DFT results

[r2SCAN] Au₇Mn (I4/mmm) (remark: the magnetic order is undecided): max. atomic moment = 4.35 μB, magnetic polarization J = 0.38 T, spin polarization ratio at the Fermi energy (absolute value) = 1 %, energetic preference for ferromagnetism over the lowest-lying alternative ordering = 3 meV per magnetic atom
[r²SCAN+rVV10] CaTh3N4 (Cmmm): total magnetic moment per atom = 0.00 μB per atom
[r²SCAN+rVV10] SnBa₃N(11-20) (P6₃/mmc): work function Φ = 2.27 eV
[HSE06] Al2GeO5 (Pnnm): computed minimum direct band gap = 5.70 eV
[diffusion Monte Carlo on cohesion (with LDA's fixed nodes)] Li3N (P6/mmm): E_coh (DMC) = 2.84 eV per atom
[r2SCAN] Al₃RuZr₂ (P6₃/mmc): compression modulus = 145 GPa
[DD-r²SCANH with spin-orbit coupling] Si₂Se (Imma): computed electronic band gap = 0.88 eV
[r2SCAN] In₂Sc₄O₉ (P-3): theoretical density = 4.98 g/cm^3, E_hull (compound itself excluded from the hull) = 22 meV per atom, crystal binding energy relative to isolated atoms = 6.26 eV per atom
[r2SCAN] Ga₄Eu (I4/mmm): enthalpy of formation = -0.50 eV per atom
[r2SCAN] HgLu₃N (Pm-3m): compression modulus = 108 GPa
[r2SCAN] FeCo₂O₄ (Imma) (remark: not an altermagnet): transport spin polarization for the optimal current direction = 0.00 %, largest altermagnetic band splitting = 0.00 eV, avg. altermagnetic splitting ΔE_avg = 0.000 eV
[r²SCAN+rVV10] HgCuTe₂ (I-42d): shear modulus G = 11 GPa, Young's modulus = 30 GPa
[r²SCAN+rVV10] Al₃CuP₂Se₂ (P-4m2): compression modulus = 83 GPa
[r2SCAN] Cu₉Mn₃La₂As₇ (P-6) (remark: the magnetic order is undecided): total magnetic moment per atom = 0.23 μB per atom
[r²SCAN with spin-orbit coupling in second variation] Cr3Se8 (R-3): r2SCAN orbital moment on the atom with the largest magnetic moment = -0.010 μB
[HSE06] ErPSe₄ (P-1) (remark: 4f levels left out): computed electronic band gap = 2.13 eV
[r2SCAN] Cu₆Ba₂P₅(001) (I4/mmm): E_surf = 0.72 J/m2
[r2SCAN] Zn₄Pt₂Y(301) (P4₂/mnm): E_surf = 1.30 J/m2
[r²SCAN+U] Ni3(AsO4)2 (Cmce), (131) surface: E_surf = 1.18 J/m2
[HSE06] brucite (MgO₂H₂): computed electronic band gap = 6.45 eV
[r2SCAN] Al₂Mn₂HoC (P4/mmm) (remark: 4f moments left out): total magnetic moment per atom = 0.00 μB per atom
[r2SCAN] ScDySb (P4/nmm) (remark: 4f moments left out; the magnetic order is undecided): max. atomic moment = 0.29 μB, magnetic polarization J = 0.05 T, spin polarization ratio at the Fermi energy (absolute value) = 24 %, energetic preference for ferromagnetism over the lowest-lying alternative ordering = 1 meV per magnetic atom
[r2SCAN] wurtzite MnO (P63mc): volume per atom = 12.8 Å³ per atom [expt.: volume = 13.26 Å³/atom (diffraction)]
[r2SCAN] half-Heusler BiNiMg: theoretical density = 8.14 g/cm^3, E_hull (compound itself excluded from the hull) = -22 meV per atom, crystal binding energy relative to isolated atoms = 3.09 eV per atom, DOS(EF) = 0.48 per eV per atom
[r2SCAN] Ti₄TbN₆ (Cmcm): shear modulus G = 159 GPa, Young's modulus = 391 GPa
[r2SCAN] beta-Ca₃N₂(01-12): E_surf = 0.91 J/m2
[r2SCAN] Ga8O5(BO4)(BO3)3 (Cm): computed electronic band gap = 3.58 eV [expt.: Ga8O5(BO4)(BO3)3 (C2/m): band gap = 4.46 eV (powder, sol-gel synthesis)]
[r²SCAN+rVV10] SnRb₂Te₅ (I4/mcm): volume per atom = 36.5 Å³ per atom
[HSE06] chalcopyrite GaCuS₂: computed minimum direct band gap = 2.15 eV, computed band gap in the presence of spin-orbit coupling = 2.14 eV [expt.: band gap = 2.43 eV (chalcopyrite, direct), band gap = 2.5 eV (chalcopyrite)]
[anisotropic Eliashberg theory in PBEsol] Al₃NiZr₂ (R-3m): critical temperature within the anisotropic Migdal–Eliashberg formalism = 0.4 K
[the RPA on the volume (on PBEsol's orbitals)] InNa₃Cl₆ (P-31c): RPA equilibrium volume = 25.23 Å³ per atom
[r2SCAN] HfTaFe4 (P-3m1): volume per atom = 14.0 Å³ per atom